Computed values

Task: estimate the DFT (PBE) result for quartz-type GeO2.
Answer: calculated smallest direct gap 3.486 eV
Experimentally, it has a band gap of 6.6 eV (hexagonal, quartz type).

Q: What does PBE+D3 give for MgZn5O6 (Cm) (+2.4% uniaxial strain along [100])?
A: The directionally averaged hole effective mass (harmonic mean) is 0.605 m₀.

Task: estimate the MACE-MPA-0+D3(BJ) (machine-learned potential) result for Hf2SSe3 (P-3m1) (P-3m1 order with 25% unlike pairs).
Answer: heat of formation -1.46 eV atom⁻¹

Q: What does DFT (PBEsol) give for HfSiSe (P4/nmm)?
A: The unit-cell parameter a is 3.583 Å, the c lattice constant is 8.195 Å, the ρ is 9.013 g/cc and the mean NN distance is 2.663 Å.
In experiments on it, a = 3.63, c = 8.32 Å (diffraction) and the density is 8.65 g/cm³ (tetragonal, X-ray density).

Q: What does PET-OMAD-S (machine-learned potential) give for ZnSiN2 (P3m1)?
A: The Hill-averaged shear modulus GH is 93.74 GPa, the Young's modulus (Voigt–Reuss–Hill average) is 240.1 GPa, the elastic stiffness constant C11 is 320.3 GPa, the elastic stiffness constant C12 is 123.5 GPa, the elastic stiffness constant C13 is 92.17 GPa and the elastic stiffness constant C33 is 386.9 GPa.

Q: What does DFT (r2SCAN) give for NbRh3 (Pm-3m)?
A: The K0 is 274 GPa.

Q: What does DFT-LDA give for ordered Si0.5Ge0.5 (R-3m) (+1.5% uniaxial strain along [0001], other dimensions held) (remark: doubtful: the gap is so narrow that the bands may be inverted)?
A: The directionally averaged hole effective mass (harmonic mean) is 0.143 m₀.

Task: estimate the PET-MAD-S 1.6 (machine-learned potential) result for hexagonal BaTiO3 (P63/mmc) (-1% uniaxial strain along [1-100]).
Answer: minimum optical phonon frequency ω_min at the Γ point (imaginary modes negative) -123.3 1/cm

Task: estimate the MACE-MPA-0 (machine-learned potential) result for Cd4SSeTe2 (Pm).
Answer: minimum optical phonon frequency ω_min at the Γ point (imaginary modes negative) 29.09 1/cm

Task: estimate the r²SCANh result for ordered HgSe0.5Te0.5 (P3m1) (on the lattice of Cd2SeTe) (remark: doubtful: the k-mesh, or the interpolation on it, may be too coarse).
Answer: calculated smallest direct gap 0.238 eV

Task: estimate the RPBE result for GeTi3O8 (P3).
Answer: heat of formation -2.59 eV atom⁻¹

Q: What does rev-vdW-DF2 give for Hf2SSe2Te (P3m1)?
A: The average volume per atom is 25.2 A^3/atom.

Q: What does PW91 give for Nb3Mo3PtAl (Pmm2) (-3% uniaxial strain along [100])?
A: The density of states N(E) averaged over approximately EF ± 0.2 eV is 1.108 states/eV per atom.

Task: estimate the rigid-ion Morse (force field) result for SnSiO4 (P2).
Answer: minimum optical phonon frequency ω_min at the Γ point (imaginary modes negative) 23.86 1/cm

Task: estimate the WC result for Na2PO8F (P3).
Answer: heat of formation -0.74 eV atom⁻¹

Task: estimate the PET-OMat-S+D3(BJ) (machine-learned potential) result for BiSb3Se6 (R3m).
Answer: K0 41 GPa

Q: What does DFT (PBE) give for Hf2HgN2 (P4mm)?
A: The average volume per atom is 19.3 A^3/atom.

Task: estimate the r²SCAN+D3(BJ) result for Ga2TeSe (P3m1) (+1.6% biaxial strain in the (0001) plane).
Answer: strain along the (0001) plane normal -0.924 %

Q: What does DFT-LDA give for a two-dimensional structure of Bi2Te2Se (+0.8% biaxial strain in its plane)?
A: The electron band mass is 0.08 m₀.

Task: estimate the DFT (PBEsol) result for Ti3Hf2C2N3 (Cm) (-1.5% biaxial strain in the (010) plane).
Answer: average volume per atom 10.3 A^3/atom

Task: estimate the DFT (PBEsol) result for ordered Hf0.75Ti0.25N (R-3m) (+3% biaxial strain in the (0001) plane, other dimensions held).
Answer: mean NN distance 2.251 Å, smallest first-neighbour distance of titanium 2.228 Å and longest Ti bond length in the first coordination shell 2.228 Å

Task: estimate the DFT (PBE) result for Zr3TiN4 (P4/mmm) (+0.75% biaxial strain in the (001) plane).
Answer: average volume per atom 11.7 A^3/atom

Task: estimate the PBE+D3(BJ) result for HfZrCl8 (P2) (+2% biaxial strain in the (100) plane, other dimensions held).
Answer: energy difference ΔE with respect to the unstrained lattice 0.260 meV per atom and mean in-plane stress (negative in compression) 0.416 GPa

Task: estimate the PBE+D3(BJ) result for InGa5As6 (P3m1) (-2% uniaxial strain along [0001]).
Answer: energy difference ΔE with respect to the unstrained lattice 3.803 meV per atom and uniaxial stress σ (positive in tension) -2.583 GPa

Task: estimate the hybrid DFT (HSE06) result for a two-dimensional structure of PtS2 (+2% biaxial strain in its plane).
Answer: electron affinity χ 4.45 eV

Q: What does DFT (PBEsol) give for GeSiN2O (Cc) (+2% uniaxial strain along [010])?
A: The unit-cell parameter a is 9.107 Å, the unit-cell parameter b is 5.758 Å, the c lattice constant is 4.984 Å, the ρ is 3.678 g/cc, the mean NN distance is 1.700 Å and the smallest first-neighbour distance of germanium is 1.765 Å.

Q: What does PET-MAD-S 1.6 (machine-learned potential) give for Sn2Sb2Te5 (R3m) (remark: doubtful: it includes the strain energy of another functional's geometry)?
A: The heat of formation is -0.19 eV atom⁻¹.

Task: estimate the DFT-LDA result for K2SeBr6 (Fm-3m) (+2% uniaxial strain along [110]).
Answer: energy difference ΔE with respect to the unstrained lattice 0.789 meV per atom and uniaxial stress σ (positive in tension) 0.444 GPa

Task: estimate the DFT (PBEsol) result for HfSiC2 (P63mc).
Answer: unit-cell parameter a 3.281 Å, c lattice constant 11.11 Å, ρ 7.391 g/cc and mean NN distance 1.964 Å

Q: What does DFT (PBEsol) give for CaAl2ZrO6 (I-42m) (at 5 GPa)?
A: The average volume per atom is 9.5 A^3/atom.

Q: What does DFT (PBE) give for FeZnSb4 (P21/c)?
A: The magnetic moment is 0.00 μB per atom.

Q: What does HSE03 give for GeSiO4 (Cmmm)?
A: The calculated energy band gap is 4.38 eV.